When Ga4PAs2Sb (space group Pmm2) is calculated with GFN1-xTB (tight binding), the Debye temperature from elastic constants is 282.0 K.
We ran r2SCAN on Au2AlAsS4 (space group P1) (remark: doubtful: it relaxed to a cell whose proportions differ from the given one's by over 8%) and found that its Debye temperature from elastic constants is 153.9 K.
We ran PBEsol on Mo2InC (space group R3m) and found that its Debye temperature from elastic constants is 449.8 K.
When Zn2In2O5 (space group R3m) is calculated with PBEsol, the Debye temperature from elastic constants is 383.0 K.
We ran HSE06 on ScZrZn2 (space group P4/mmm) and found that its Debye temperature from elastic constants is 362.3 K.
When Mg2HgZn5Te8 (space group P3m1) is calculated with PBEsol, the Debye temperature from elastic constants is 192.1 K.
When Cd2HgZnTe4 (space group P-4m2) is calculated with PBEsol, the Debye temperature from elastic constants is 164.7 K.
We ran PBEsol on Ta2WTiC4 (space group Cmmm) and found that its Debye temperature from elastic constants is 638.2 K.
As measured, MoP (P-6m2) has a Debye temperature of 573 K (hexagonal WC-type, single crystal, calorimetric, specific heat). When WC-type MoP is calculated with PBEsol, the Debye temperature from elastic constants is 604.1 K.
We ran PBEsol on B5N3Sb2 (space group Imm2) and found that its Debye temperature from elastic constants is 502.3 K.
When LiIn3Mn4Sn4 (space group I4mm) is calculated with MACE-MPA-0 (machine-learned potential), the Debye temperature from elastic constants is 193.6 K.
When TlMgBiBr6 (space group P312) is calculated with PBEsol, the Debye temperature from elastic constants is 114.1 K.